Calculated properties

1. ordered In0.5Al0.5As0.5Sb0.5 (space group P3m1): PBE+D3(BJ) bulk modulus 53 GPa
2. Sr2InTaO6 (space group Fm-3m): DFT-r2SCAN calculated band-gap energy 4.85 eV [measured: Sr2InTaO6 (P21/c): band gap = 3.84 eV (powder, diffuse reflectance)]
3. Au5FBr4 (space group I4/mmm): DFT-PBE calculated band-gap energy 0.00 eV
4. PtRuGeSi (space group P2_1): DFT-r2SCAN calculated band-gap energy 0.00 eV
5. LaScO3 (space group P2/m): MACE-MPA-0 (machine-learned potential) lowest zone-center optical phonon frequency (negative if imaginary) -116.4 cm^-1
6. FeGeSi (space group Ima2), FM ordering: DFT-PBEsol average volume per atom 12.9 Å³/atom
7. ordered Na0.8Li0.2F (space group I4/mmm), (001) plane strained biaxially by -2%: PET-MAD-S 1.6 (machine-learned potential) average volume per atom 11.1 Å³/atom
8. Mo2S3Te, sheet: DFT-r2SCAN electron affinity χ 4.08 eV
9. CuF2, 2D sheet: DFT-PBEsol magnetic moment per atom 0.33 μB per atom
10. ordered W0.5Mo0.5S2 (space group R3m), (0001) plane strained biaxially by +0.75%: DFT-r2SCAN effective mass of electrons 0.65 m_0
11. ordered Ge0.5Si0.5O2 (space group Cmmm): PET-OMat-S (machine-learned potential) lowest zone-center optical phonon frequency (negative if imaginary) 139.6 cm^-1
12. Eu2Ru3Ge2Si3 (space group Ibam): PBE+U largest local spin magnetic moment μ_spin 6.660 μB
13. CrTiCN (space group P4/mmm), -2% uniaxial strain along [100]: PET-OMat-S (machine-learned potential) (remark: not the ground state) average volume per atom 9.4 Å³/atom
14. MnZr2MoB8 (space group Pmmm): WC magnetic moment per atom 0.26 μB per atom
15. Y2Sc3N5 (space group R-3m), -1.5% biaxial strain in the (10-10) plane: SevenNet-l3i5 (machine-learned potential) average volume per atom 12.6 Å³/atom
16. Si7C (space group Amm2), -2.4% biaxial strain in the (001) plane: DFT-PBE average DOS within approximately ±0.2 eV of the Fermi level 0.094 states/eV per atom, E_strain 12.09 meV atom⁻¹, ⟨σ_∥⟩ (tension positive) -4.616 GPa
17. ordered K0.4Na0.6I (space group I4/mmm): DFT-PBEsol theoretical density 3.493 g/cm^3, mean NN distance 3.207 Å, cell parameter a 4.745 Å, c 33.02 Å, I-site bond length averaged over the 6 nearest neighbours 3.338 Å
18. ordered AlAs0.75Sb0.25 (space group R3m), (0001) plane strained biaxially by +2%: DFT-PBE strain perpendicular to the (0001) plane -0.948 %
19. Mn6CuAlC2 (space group P4/mmm): PET-OMat-S (machine-learned potential) Voigt–Reuss–Hill shear modulus 75.91 GPa, isotropic Young's modulus in the Voigt–Reuss–Hill (VRH) scheme 190.8 GPa, stiffness matrix element C11 285.3 GPa, stiffness matrix element C12 60.24 GPa, stiffness matrix element C13 59.42 GPa, stiffness matrix element C33 248.7 GPa
20. Hf2NbN3 (space group Cmmm): DFT-r2SCAN (remark: doubtful) average DOS within approximately ±0.4 eV of the Fermi level 0.354 states/eV per atom
21. ZrSnHf2Si4O16 (space group Immm), -2.4% biaxial strain in the (001) plane: HSE06@PBE calculated lowest direct band-gap energy E_dir 4.213 eV
22. ordered Hf0.75Zr0.25O2 (space group Amm2), uniaxially strained by +2% along [001]: DFT-PBEsol calculated band-gap energy 4.41 eV
23. InGaAlP3 (space group P3m1), (10-10) plane strained biaxially by +1%: DFT-PBEsol average volume per atom 22.2 Å³/atom
24. Bh-ordered CoPt, at a pressure of 4 GPa: DFT-PBEsol magnetic moment per atom 1.10 μB per atom [measured: CoPt (L1_0, P4/mmm) at ambient pressure: saturation moment per atom = 0.95 μB (sample only partially ordered, neutron diffraction)]
25. ordered Cd0.25Zn0.75S0.25Se0.75 (space group R3m), uniaxially strained by +2% along [1-100]: PBE0@PBE calculated lowest direct band-gap energy E_dir 2.734 eV
26. ordered Mg0.5Zn0.5O (space group R3m): MACE-MPA-0 (machine-learned potential) average volume per atom 12.3 Å³/atom
27. Fe3Co10Pt (space group P3m1), (0001) plane strained biaxially by +2%, remaining dimensions unchanged: EAM (force field) E_strain 10.33 meV atom⁻¹, ⟨σ_∥⟩ (tension positive) 6.887 GPa
28. TaMn3Zn4 (space group Cmmm), +0.75% biaxial strain in the (100) plane: DFT-PBEsol distance from tantalum to the furthest atom in its first coordination sphere 2.777 Å, strain perpendicular to the (100) plane -1.264 %
29. ScTaO4 (space group I4_1md): LAK (remark: doubtful: it includes the strain energy of another functional's geometry) enthalpy of formation -3.56 eV/atom
30. ordered W0.5Mo0.5Ni (space group Pmm2), (100) plane strained biaxially by +1.6%: DFT-PBEsol cell parameter a 2.588 Å, b-axis lattice constant 4.312 Å, c 4.689 Å, theoretical density 12.61 g/cm^3, mean NN distance 2.588 Å, distance from tungsten to the closest atom in its first coordination shell 2.588 Å
31. In6TeSe2S3 (space group Cm), uniaxially strained by -3.6% along [100]: PBE+D3(BJ) hole effective mass m_h* harmonically averaged over directions 0.206 m_0, E_strain 6.469 meV atom⁻¹, applied uniaxial stress (σ > 0 for tension) -1.975 GPa
32. dreyerite (BiVO4), uniaxially strained by -2.4% along [110]: SevenNet-0 (machine-learned potential) E_strain 1.011 meV atom⁻¹, applied uniaxial stress (σ > 0 for tension) -0.913 GPa